Computed values

Q: What does TM give for Nb2W [C2/m]?
A: The volume is 17 Å³/atom.

Q: What does TM give for orthorhombic HfIrSi2 [No. 31]?
A: The volume is 15 Å³/atom.

As measured, TaPt3 (Pmmn) has a volume of 15.39 Å³/atom (diffraction).
Q: What does SevenNet-l3i5 (machine-learned potential) give for cubic TaPt3 [No. 221]?
A: The volume is 16 Å³/atom.

Task: estimate the HSEsol result for orthorhombic Ca4PdPtAu2P4 [No. 44].
Answer: volume 20 Å³/atom

Task: estimate the r²SCAN+D3(BJ) result for monoclinic Sn2Pt2S6TeSe [No. 8].
Answer: volume 22 Å³/atom

Q: What does MACE-MPA-0 (machine-learned potential) give for rhombohedral CaLa2SnO6 [No. 146]?
A: The volume is 15 Å³/atom.

Q: What does PBEsol+D3 give for triclinic MgZn2In2Se6 [No. 1]?
A: The volume is 25 Å³/atom.

Task: estimate the PET-OMAD-S+D3(BJ) (machine-learned potential) result for tetragonal KRbNa2S2 [No. 99].
Answer: volume 25 Å³/atom